Simulation summary

wurtzite GaN (+3% (0001) biaxial strain) was studied in GGA-PBEsol, where its atomic volume equals 12 A^3/atom. As measured, unstrained GaN (P63mc) has a volume of 11.52 Å³/atom (diffraction). Within WC, antifluorite Li2O (+1.2% (110) biaxial strain) is found to have a total energy per atom referenced to zero strain of 1.266 meV atom⁻¹ and a mean in-plane stress σ∥ (positive = tensile) of 2.166 GPa. PtCoNi2Si4 in Pm was studied in vdW-DF2, where its calculated band gap equals 0.0 eV. Within PW91, Sc5In2N7 in No. 12 (-1.5% (001) biaxial strain) is found to have a calculated band gap of 0.8 eV. YInN2 in No. 166 was studied in GGA-PBEsol, where its lattice constant a equals 3.407 Å, its length of lattice vector c equals 15.96 Å, its ρ equals 7.193 g cm⁻³ and its mean nearest-neighbour (NN) spacing equals 2.373 Å. InAl3P2As2 in No. 42 was studied in PET-OMat-S (machine-learned potential), where its atomic volume equals 23 A^3/atom. Within optB86b-vdW, B2 KBr is found to have a hole effective mass (harmonic mean over directions) of 1.057 m_e. CeHf3Si4 in No. 6 (under uniaxial strain of +1% in the [100] direction) was studied in GGA-PBEsol, where its total energy per atom referenced to zero strain equals 1.196 meV atom⁻¹ and its σ_uniaxial (tensile > 0) equals 2.151 GPa.